## Li11Sr2O3N3 (space group No. 187)
r2SCAN results
energy of formation: -1.18 eV per atom

## V2OF5 (space group P1)
r2SCAN+U results
largest atomic moment: 1.45 μB
magnetisation: 0.35 T
lead of parallel spins over the best other order: 2 meV per magnetic atom

## TiCu2 (space group No. 63)
r2SCAN results
largest atomic moment: 0.57 μB
magnetisation: 0.00 T
size of the spin polarisation at Fermi level: 0.0 %
lead of parallel spins over the best other order: -11 meV per magnetic atom

## K3W2Cl9 (potassium nonachloroditungstate(III)) (space group No. 176)
HSEsol results
calculated band gap: 2.23 eV

## Ca2YN2 (space group P-3m1)
r2SCAN results
largest atomic moment: 0.03 μB
magnetisation: 0.04 T
size of the spin polarisation at Fermi level: 22 %

## V3N (space group I-42m)
r2SCAN results
net moment: 0.00 μB per atom

## CrTiF5 (space group No. 15)
r2SCAN results
magnetisation: 0.00 T
lead of parallel spins over the best other order: -2 meV per magnetic atom
experiment: saturation moment per atom 0.254 μB

## Eu2O3 (europium(III) oxide) (space group No. 167)
r2SCAN results
volume: 15.5 Å³ per atom
experiment: Eu2O3 (Ia-3): volume 16.05 Å³/atom (diffraction)

## Cu2B2O5 (space group P-1)
r2SCAN results
shear modulus: 41 GPa
Young's modulus: 106 GPa

## hexagonal Al4SiC4, compare: mixture
RPBE against the same mixture results
energy in RPBE above the mixture of its competing phases: 49 meV per atom

## CaAuAs (space group No. 194)
r2SCAN results
volume: 22.4 Å³ per atom

## Th2S3-type titanium(III) oxide
r2SCAN+U results
volume: 9.2 Å³ per atom
experiment: Ti2O3 (R-3c): volume 10.53 Å³/atom (diffraction)

## Y3Au2 (space group No. 127)
PBE results
density: 8.60 g/cm³
energy above competing phases: 32 meV/atom
cohesive energy: 4.46 eV/atom
states at Fermi level: 1.36 per eV per atom

## AlB2-type molybdenum diboride
r2SCAN results
shear modulus: 172 GPa
Young's modulus: 435 GPa
experiment: MoB2 (phase not stated): Young's modulus 569 GPa

## LaAs2 (lanthanum diarsenide) (space group No. 14)
r2SCAN+rVV10 results
net moment: 0.00 μB per atom

## RbMnP (space group No. 129)
r2SCAN+rVV10 results
density: 3.95 g/cm³
cohesive energy: 3.27 eV/atom

## Li3AlGeO5 (space group No. 33)
r2SCANh results
volume: 10.2 Å³ per atom

## BaAlF5 (barium pentafluoroaluminate) (space group No. 11)
r2SCAN results
density: 4.39 g/cm³
energy above competing phases: 31 meV/atom
cohesive energy: 5.47 eV/atom
experiment: BaAlF5 (α, orthorhombic, P212121): density 4.53 g/cm³ (powder)

## Hf3TiO8 (space group No. 121)
the Bethe-Salpeter equation (on r2SCAN's bands) results
binding energy of the lowest singlet exciton by the Bethe-Salpeter equation: 0.870 eV
height of the first bright exciton above the lowest singlet: 0.000 meV
total oscillator strength of the first bright exciton: 0.14 per nm³
best-polarised oscillator strength of the first bright exciton: 0.2 per nm³
height of the lowest singlet exciton above the lowest triplet: 116.5 meV

## BaSrHf2O6 (space group I-42m)
HSE06 results
volume: 14.1 Å³ per atom

## LiTbMgHg4 (space group No. 160)
r2SCAN results
volume: 21.9 Å³ per atom

## CsMnF4 (space group No. 55)
r2SCAN+U+rVV10 results
remark: the magnetic order is undecided
largest atomic moment: 3.29 μB
magnetisation: 0.48 T
lead of parallel spins over the best other order: 0.0 meV per magnetic atom
experiment: CsMnF4 (P4/n): ordered moment 4 μB (for Mn, 2.2 K, neutron powder diffraction)

## LiNi2SbO6 (space group No. 146)
r2SCAN results
calculated least direct gap: 1.17 eV

## Cs2Co2O5 (space group R32)
r2SCAN+U results
net moment: 0.00 μB per atom